Ba2ScAuO4 (P4/mmm) was studied in SCAN+rVV10, where its volume equals 17.5 Å³ per atom.
Mg2VN3 (C2/c) was studied in GGA-PBEsol, where its volume equals 11.1 Å³ per atom.
Within HISS, PdIrGe (P63mc) is found to have a volume of 14.8 Å³ per atom.
Zr4PdPtSi4 (C2/m) was studied in GGA-PBEsol, where its volume equals 16.6 Å³ per atom.
Within PET-MAD-S 1.6 (machine-learned potential), ZrTiAs (I4/mmm) is found to have a volume of 17.8 Å³ per atom.
CaCdSi (P63/mmc) was studied in vdW-DF3-opt2, where its volume equals 22.8 Å³ per atom.
10H-zinc sulfide (P63mc) (-2.4% (0001) biaxial strain) was studied in LDA, where its volume equals 18.1 Å³ per atom. When unstrained ZnS (10-layer polytype, P63mc) is measured, the volume is 19.76 Å³/atom (diffraction).
dreyerite (bismuth vanadate) was studied in PET-MAD-S 1.6 (machine-learned potential), where its volume equals 14.3 Å³ per atom. As measured, it has a volume of 14.63 Å³/atom (diffraction).
Within HSE06, MgGa2Al2 (I4/mmm) is found to have a volume of 19.0 Å³ per atom.
Within PET-OMat-S (machine-learned potential), α-lithium boron nitride is found to have a volume of 9.4 Å³ per atom. When Li3BN2 (P42/mnm) is measured, the volume is 9.45 Å³/atom (diffraction).
Within GGA-PBEsol, La2RhPtGa6 (Amm2) is found to have a volume of 19.5 Å³ per atom.
GaBNAs (P-6m2) (+0.5% (0001) biaxial strain) was studied in rev-vdW-DF2, where its volume equals 16.4 Å³ per atom.
ordered Ga0.5Al0.5As (Pmm2) was studied in r²SCAN, where its volume equals 22.8 Å³ per atom.
rock-salt CdS (Fm-3m) (-0.5% biaxial strain in the (110) plane) was studied in rVV10, where its volume equals 20.9 Å³ per atom. In experiments on unstrained CdS (F-43m), the volume is 24.81 Å³/atom (diffraction).
Within r2SCAN+SOC, Rb3Sc2AlSb3H3 (R3) is found to have a volume of 29.9 Å³ per atom.
Pb2SnSTeSe (C2) was studied in PET-OMat-S (machine-learned potential), where its volume equals 30.3 Å³ per atom.
AgAl3As2Se2 (P-4m2) was studied in MS0, where its volume equals 23.9 Å³ per atom.
Within LDA, Ni2AuCd (P4/mmm) (-1% uniaxial strain parallel to [100]) is found to have a volume of 13.6 Å³ per atom.
ZrPt2S5Se (P3m1) was studied in rVV10, where its volume equals 20.9 Å³ per atom.
Sr2HfS4 (Pbam) was studied in GGA-PBEsol, where its volume equals 24.1 Å³ per atom.
Within r²SCAN, hexagonal barium fluoride is found to have a volume of 16.7 Å³ per atom. Measurements on BaF2 (Fm-3m) find a volume of 19.86 Å³/atom (diffraction).
CdHg2Zn2Se5 (I-4m2) was studied in Stillinger-Weber (force field), where its volume equals 25.8 Å³ per atom.
Within HSE06, Ga3AsSb2 (P3m1) (at 2 GPa) is found to have a volume of 26.1 Å³ per atom.
ruthenium aluminide (RuAl) (Amm2) was studied in r²SCAN, where its volume equals 15.3 Å³ per atom. In experiments on RuAl (Pm-3m), the volume is 13.39 Å³/atom (diffraction).